Calculated properties

PBE run on Cl3 Cs1 Cu2 in Cmcm, no. 63 finished: mean atomic volume = 28.6 Å³/atom [lab value: volume = 26.32 Å³/atom (diffraction)]
r²SCAN+rVV10 run on Cl4 Cs2 F2 Ru1 in I4/mmm, no. 139 (remark: the magnetic order is undecided) finished: net magnetization = 0.00 μB per atom
r2SCAN run on Zr13Co8Au6Sn13 in R3 finished: ρ = 9.00 g cm⁻³, E_compound − E_competing phases = -84 meV atom⁻¹, cohesion energy = 4.95 eV/atom
r2SCAN run on Pr3Si2O8Cl in C2/c (remark: 4f levels left out) finished: calculated VBM–CBM gap = 5.75 eV
r²SCAN+rVV10 run on Br2 Mg2 Se1 in P3̄m1, no. 164 finished: mean atomic volume = 24.1 Å³/atom
PBE run on HoPt in Pm-3m finished: enthalpy of formation = -1.22 eV/atom [lab value: HoPt (Pnma): formation enthalpy = -243.5 kJ/mol (298 K, high temperature calorimetry)]
r²SCAN+U+V (U and V by linear response) run on CoF3 in I4/mcm, element: Co finished: largest atomic magnetic moment from r²SCAN+U+V = 3.14 μB
r²SCAN+rVV10 run on F6 Mg1 U1 in R3̄, no. 148 finished: mean atomic volume = 14.3 Å³/atom
r²SCANh run on F1 La2 N1 Te1 in Cmme, no. 67 finished: net magnetization = 0.00 μB per atom
r²SCAN+rVV10 run on Br2 Cs1 Ge1 I1 in P4/mmm, no. 123 finished: E_compound − E_competing phases = 19 meV atom⁻¹
r2SCAN run on Li1 O4 Sn1 Tl1 in Imma, no. 74 finished: ρ = 6.89 g cm⁻³, E_compound − E_competing phases = 53 meV atom⁻¹, cohesion energy = 4.12 eV/atom
GW (G0W0@r²SCAN) run on Y6PtI10 in P-1, start: r²SCAN finished: calculated VBM–CBM gap = 1.34 eV